Computed values

β-FeSO4; r2SCAN+U; average volume per atom 11.9 Å³/atom; vs measured: volume = 11.81 Å³/atom (293 K, diffraction)
hexagonal GaTe (P6_3/mmc); r2SCAN+rVV10; average volume per atom 30.4 Å³/atom; vs measured: GaTe (C2/m): volume = 29.94 Å³/atom (diffraction)
Zr2NiP2 (P6_3/mmc); r2SCAN meta-GGA; average volume per atom 16.1 Å³/atom
Ba3Si6O9N4 (P3); r2SCAN meta-GGA; average volume per atom 14.1 Å³/atom
β-PtO2 (Pnnm); r2SCAN meta-GGA; average volume per atom 10.7 Å³/atom
EuCo2As2 (I4/mmm); r2SCAN meta-GGA; average volume per atom 16.8 Å³/atom
CaNiP2O7 (P-1); r2SCAN+U; average volume per atom 11.3 Å³/atom; vs measured: volume = 11.32 Å³/atom (diffraction)
Ge2TeSe (Pm); r2SCAN+rVV10; average volume per atom 25.5 Å³/atom
SrMo0.25Fe0.75O3 (P4/mmm), random substitutional alloy; r2SCAN+U; average volume per atom 12.1 Å³/atom
Mg3BN3 (P6_3/mmc); r2SCAN meta-GGA; average volume per atom 12.4 Å³/atom; vs measured: volume = 12.46 Å³/atom (diffraction)
M'-type GdTaO4; r2SCAN meta-GGA; average volume per atom 12.6 Å³/atom; vs measured: volume = 12.61 Å³/atom (diffraction)
Sr2Ti2O5 (P4/mmm); r2SCAN+U; average volume per atom 13.1 Å³/atom
Al0.75Mn0.25B2 (P6/mmm), random substitutional alloy; r2SCAN meta-GGA; average volume per atom 8.4 Å³/atom
Ru0.5Ni0.5Si (P213), random alloy; r2SCAN meta-GGA (remark: Its Ni was calculated without spin, though such an ion may have a moment. In our three tests the state with spin was the lower, so these values may be a wrong state's); average volume per atom 12.1 Å³/atom
Sr2CuMnO3S (P4/nmm); r2SCAN meta-GGA; average volume per atom 14.7 Å³/atom; vs measured: volume = 14.63 Å³/atom (diffraction)
YTi0.25Al0.75O3 (Pnma), random substitutional alloy; r2SCAN+U; average volume per atom 10.6 Å³/atom
La0.25Y0.75ScO3 (Pnma), random alloy; r2SCAN meta-GGA; average volume per atom 12.5 Å³/atom
C40 TaSi2 (P6_422); r2SCAN meta-GGA; average volume per atom 14.4 Å³/atom; vs measured: volume = 14.47 Å³/atom (diffraction)
Ir0.254Pd0.746 (Fm-3m), random substitutional alloy; r2SCAN meta-GGA; average volume per atom 14.7 Å³/atom
BaGd2O4 (Fd-3m); r2SCAN meta-GGA; average volume per atom 18.3 Å³/atom
Cd0.629Ge0.371Te (F-43m), random substitutional alloy; r2SCAN+rVV10 (remark: The cell didn't keep the structure that is given, since its atoms moved up to 1.2 Å from their sites and it was strained by 14%, so its values are those of a distorted form); average volume per atom 32.3 Å³/atom
C9H6N3O7Tb (P-1); r2SCAN+rVV10; average volume per atom 10.1 Å³/atom
CdGeAs0.208P1.792 (I-42d), random alloy; r2SCAN+rVV10; average volume per atom 22.5 Å³/atom
Ta3SiC2 (P6_3/mmc); r2SCAN meta-GGA; average volume per atom 12.8 Å³/atom
Cu2Cd0.333Mg0.667SiSe4 (Pmn2_1), random substitutional alloy; r2SCAN meta-GGA; average volume per atom 22.1 Å³/atom
CaCo (R-3m); r2SCAN+rVV10; average volume per atom 24.8 Å³/atom
In5Bi (R32); r2SCAN meta-GGA; average volume per atom 27.8 Å³/atom
Cr0.5V0.5B (Cmcm), random substitutional alloy; r2SCAN meta-GGA; average volume per atom 8.6 Å³/atom
La0.5Y0.5VO4 (I41/amd), random alloy; r2SCAN meta-GGA; average volume per atom 14.2 Å³/atom
Sc1.25Gd0.75O3 (Ia-3), random alloy; r2SCAN meta-GGA; average volume per atom 13.3 Å³/atom
Tl3TiCl7 (Cm); r2SCAN+rVV10; average volume per atom 28.7 Å³/atom
Hg0.257Zn0.743Se (F-43m), random alloy; r2SCAN+rVV10; average volume per atom 23.9 Å³/atom